Computed values

Pb₂ZrSnO₆ (space group P4/mmm) by r²SCAN+rVV10 => calculated minimum direct energy gap 2.878 eV
Sn₄PtSe₁₀ (space group P-3m1), uniaxial strain ε = +2% along [11-20] by r²SCAN+rVV10 => a-axis lattice constant 3.813 angstrom, unit-cell parameter c 29.96 angstrom, volumetric mass density 6.347 g/cm^3, average nearest-neighbor distance 2.667 angstrom, minimum distance from Pt to its nearest neighbors 2.529 angstrom, maximum first-shell bond length around platinum 2.547 angstrom
CuAu-ordered GaAlN2 (space group P-4m2) by WC => calculated minimum direct energy gap 2.862 eV
wurtzite magnesium monoxide (space group P6₃mc) by LDA => average electron effective mass 0.34 m_0
CsMnAlF₆ (space group Imma) by PBE+U => a-axis lattice constant 7.262 angstrom, lattice parameter b 7.570 angstrom, unit-cell parameter c 10.43 angstrom
HfO₂ (hafnium(IV) oxide) (space group P4₂/nmc), uniaxial strain ε = -1.5% along [001] by PET-OMAD-S (machine-learned potential) => total energy per atom referenced to zero strain 2.185 meV/atom, uniaxial stress (+ tensile, − compressive) -4.461 GPa
SnGe2Te3 (space group P-3m1), +4.5% uniaxial strain along [11-20], other dimensions held by PBEsol => calculated band gap 0.0 eV
MnFeCo₃Ni₃ (space group R-3m) by PBEsol => ΔE_f 0.0 eV per atom
Ga₃P₂Sb (space group I-4m2) by PBEsol => elastic stiffness coefficient c33 111.7 GPa, elastic stiffness coefficient c44 51.13 GPa, Voigt-Reuss-Hill Poisson ratio ν_VRH 0.250, Vickers hardness (empirical model) 6.433 GPa, longitudinal sound velocity v_l (polycrystalline) 5.163 km s⁻¹, shear sound speed (polycrystalline) 2.981 km s⁻¹
FePd (iron palladium) (space group P6₃/mmc), [1-100]–[0001] shear strain: +5.4% by PET-OMat-S (machine-learned potential) => total energy per atom referenced to zero strain 8.204 meV/atom, shearing stress (τ) 3.420 GPa
Ni₃TeO₆ (trinickel tellurate) (space group R3), (0001) in-plane biaxial strain of +2% by PBEsol => cell volume per atom 10 A^3/atom; vs measured: unstrained Ni3TeO6 (R3): volume 10.34 Å³/atom (diffraction)
AuLi₂AsTe₄ (space group P-42m), (110) in-plane biaxial strain of -0.8% by PBE+D4 => average DOS within approximately ±0.2 eV of the Fermi level 0.437 states/eV per atom, total energy per atom referenced to zero strain 0.311 meV/atom, average in-plane stress (σ_xx + σ_yy)/2 (tensile > 0) -0.163 GPa